Calculated properties

Formula & Space group & Case & observed & Functional & Remark & Result \\
\hline
orthorhombic Na$_{2}$CuAs & Cmcm & - & - & r2SCAN+rVV10 & - & ΔH$_{f}$ -0.45 eV atom⁻¹ \\
cubic OsGe & P2$_{1}$3 & (210) surface & - & r2SCAN & - & surface energy per unit area 1.88 J/m2 \\
K2P & R-3m & - & - & HSE06 & - & calculated band gap 0.63 eV \\
triclinic PbRuF$_{6}$ & P-1 & - & - & r2SCAN & - & ΔH$_{f}$ -2.22 eV atom⁻¹ \\
CrB-type TaB & - & (001) surface & - & r2SCAN & - & surface energy per unit area 3.61 J/m2 \\
monoclinic InRuO$_{4}$ & P2$_{1}$/c & - & - & r2SCAN & - & shear modulus μ 82 GPa; modulus of elasticity in tension 218 GPa \\
1T-ZrSe$_{2}$ & P-3m1 & - & - & r2SCAN+rVV10 & - & volume 25.6 Å^3/atom \\
stannite Cu$_{2}$ZnSiTe$_{4}$ & - & (102) surface & - & r2SCAN & - & surface energy per unit area 0.40 J/m2 \\
hexagonal AlTi$_{2}$V$_{2}$N$_{3}$ & P6$_{3}$/mmc & without spin polarization & - & r2SCAN & - & density 5.20 g/cm^3; energy of cohesion 5.99 eV atom⁻¹; electronic density of states at the Fermi level N(E$_{F}$) 0.562 per eV per atom \\
orthorhombic VPO$_{4}$ & Cmcm & - & volume 10.65 Å³/atom (diffraction) & r2SCAN+U+rVV10 & - & volume 10.6 Å^3/atom \\
tetragonal HfMoN$_{2}$ & P4/mmm & - & - & r2SCAN & - & compression modulus 276 GPa \\
cubic Li$_{2}$AgSb & F-43m & (110) surface & - & r2SCAN & - & surface energy per unit area 0.53 J/m2 \\
NbV3O8 & Cm & - & - & r2SCAN & - & largest local moment 1.32 Bohr magnetons; J$_{s}$ 0.32 T; energetic preference for ferromagnetism over the lowest-lying alternative ordering 4 meV per magnetic atom \\
tetragonal Sr$_{2}$Cu$_{2}$CoO$_{2}$Se$_{2}$ & I4/mmm & - & - & r2SCAN & - & magnetic moment 0.00 Bohr magnetons per atom \\
tetragonal CuGa$_{3}$As$_{2}$Te$_{2}$ & P-4m2 & - & - & AMSET (on r2SCAN's bands) & - & μ$_{n}$ in the cell 3735.9 cm²/(V s); hole mobility in the cell 454.8 cm²/(V s) \\
hexagonal BaAuP & P6$_{3}$/mmc & - & - & r2SCAN & - & ΔH$_{f}$ -1.04 eV atom⁻¹ \\
huntite-type NdGa$_{3}$(BO$_{3}$)$_{4}$ & - & - & - & HSE06 & 4f levels left out & calculated band gap 6.75 eV \\
orthorhombic CrAsO$_{4}$ & Pnma & - & - & the RPA on the spins' coupling (on r2SCAN+U's orbitals) & too small to rank the orders & E$_{AFM}$ − E$_{FM}$ (RPA) 0.0 meV per magnetic atom \\
Li6PdZn2 & R-3m & - & - & r2SCAN & - & volume 14.7 Å^3/atom \\
tetragonal Nb$_{3}$P$_{2}$ & P4/m & - & - & r2SCAN & - & magnetic moment 0.00 Bohr magnetons per atom \\
orthorhombic BiCrO$_{3}$ & - & - & - & HSE06 & - & ΔH$_{f}$ -1.69 eV atom⁻¹ \\
Hg2Cd2ZnSe5 & I-4m2 & - & - & r2SCAN+rVV10 & - & ΔH$_{f}$ -0.54 eV atom⁻¹ \\
monoclinic SiBrCl$_{2}$ & C2/m & - & - & DD-RSH-CAM with spin-orbit coupling & - & calculated bandgap difference (lowest direct − fundamental, DD-RSH-CAM) 0.00 eV \\
L21 Co$_{2}$ZnGe & - & - & - & r2SCAN+DMFT at 600 K with a fixed double counting, paramagnetic & - & band gap of the paramagnetic state from DMFT 0.0 eV; mass renormalisation factor within DMFT 1.48; linear specific-heat coefficient γ (DMFT, per f.u.) 7.5 mJ/(mol K²); maximum instantaneous local moment along a single axis (DMFT) 1.33 Bohr magnetons; largest long-lived local moment along one axis in paramagnetic DMFT 0.20 Bohr magnetons \\